{"formula": "FePtNi4", "sg": "P3m1", "xc": "PBEsol", "a-axis length [Å]": 2.560, "c lattice constant [Å]": 12.24, "mass per unit volume [g cm⁻³]": 11.61, "mean nearest-neighbor separation [Å]": 2.462, "minimum first-shell distance around Ni [Å]": 2.433, "maximum first-shell Ni–neighbour separation r_max [Å]": 2.668}
{"formula": "orthorhombic barium titanate", "case": "+0.75% uniaxial strain along [001]", "xc": "PBEsol", "a-axis length [Å]": 3.950, "unit-cell edge length b [Å]": 5.689, "c lattice constant [Å]": 5.749, "mass per unit volume [g cm⁻³]": 5.994, "mean nearest-neighbor separation [Å]": 2.068, "minimum first-shell distance around O [Å]": 1.861, "experimental value": "BaTiO3 (Amm2): a = 3.99, b = 5.669, c = 5.682 Å (diffraction, on the paper's own axes); unstrained BaTiO3 (perovskite, P4mm): density = 6.02 g/cm³"}
{"formula": "SnSSe", "sg": "Cm", "xc": "PBE+D3(BJ)", "a-axis length [Å]": 24.50, "unit-cell edge length b [Å]": 3.757, "c lattice constant [Å]": 6.500, "mass per unit volume [g cm⁻³]": 5.291, "mean nearest-neighbor separation [Å]": 2.642}
{"formula": "CuBaTeF", "sg": "P4/nmm, no. 129", "xc": "LDA", "a-axis length [Å]": 4.321, "c lattice constant [Å]": 9.105, "mass per unit volume [g cm⁻³]": 6.788, "mean nearest-neighbor separation [Å]": 2.606, "experimental value": "a = 4.43, c = 9.371 Å (cell quoted from ICSD entry 245624)"}
{"formula": "Fe₂RbCs₃O₅", "sg": "C2/c, no. 15", "xc": "PBE+U", "a-axis length [Å]": 7.427, "unit-cell edge length b [Å]": 18.22, "c lattice constant [Å]": 7.826, "∠(a, c) of the conventional cell [°]": 106.1}
{"formula": "Pb₂ZrTiO₆ (PZT 50/50)", "sg": "Pmm2, no. 25", "case": "-1.6% biaxial strain in the (001) plane", "xc": "PBEsol", "a-axis length [Å]": 3.948, "unit-cell edge length b [Å]": 7.814, "c lattice constant [Å]": 4.395, "mass per unit volume [g cm⁻³]": 7.956, "mean nearest-neighbor separation [Å]": 2.027, "minimum first-shell distance around Pb [Å]": 2.474}
{"formula": "Ni₃Pt₂Fe₃", "sg": "P4mm, no. 99", "case": "-4.5% uniaxial strain along [110]", "xc": "PBEsol", "a-axis length [Å]": 3.536, "c lattice constant [Å]": 7.559, "mass per unit volume [g cm⁻³]": 12.91, "mean nearest-neighbor separation [Å]": 2.445, "minimum first-shell distance around Fe [Å]": 2.445, "maximum first-shell Fe–neighbour separation r_max [Å]": 2.692}
{"formula": "AlInMgO₄", "sg": "R3m, no. 160", "case": "at 6 GPa", "xc": "PBEsol", "a-axis length [Å]": 3.249, "c lattice constant [Å]": 24.89, "mass per unit volume [g cm⁻³]": 5.038, "mean nearest-neighbor separation [Å]": 1.922, "minimum first-shell distance around Mg [Å]": 1.937, "maximum first-shell Mg–neighbour separation r_max [Å]": 1.956}
{"formula": "SiGe", "sg": "Cm, no. 8", "xc": "PBE", "a-axis length [Å]": 14.29, "unit-cell edge length b [Å]": 3.981, "c lattice constant [Å]": 6.520, "mass per unit volume [g cm⁻³]": 3.638, "mean nearest-neighbor separation [Å]": 2.404, "∠(a, c) of the conventional cell [°]": 97.28}
{"formula": "Sn₂NaAs₂", "sg": "R-3m, no. 166", "xc": "PBEsol", "a-axis length [Å]": 4.004, "c lattice constant [Å]": 27.52, "mass per unit volume [g cm⁻³]": 5.351, "mean nearest-neighbor separation [Å]": 2.764, "minimum first-shell distance around As [Å]": 2.686, "maximum first-shell As–neighbour separation r_max [Å]": 2.686, "experimental value": "a = 4.004, c = 27.594 Å (trigonal layered, SnAs bilayers, hexagonal setting, powder XRD)"}
{"formula": "HfNb7C2N6", "sg": "Pmm2", "case": "at 15 GPa", "xc": "PBE", "a-axis length [Å]": 4.361, "unit-cell edge length b [Å]": 4.365, "c lattice constant [Å]": 8.864, "mass per unit volume [g cm⁻³]": 9.220, "mean nearest-neighbor separation [Å]": 2.182, "minimum first-shell distance around Hf [Å]": 2.182}
{"formula": "SnNbS₄", "sg": "P2/m, no. 10", "case": "-2.25% uniaxial strain along [010]", "xc": "PBE+D3(BJ)", "a-axis length [Å]": 5.619, "unit-cell edge length b [Å]": 3.419, "c lattice constant [Å]": 6.473, "mass per unit volume [g cm⁻³]": 4.540, "mean nearest-neighbor separation [Å]": 2.490, "minimum first-shell distance around S [Å]": 2.473}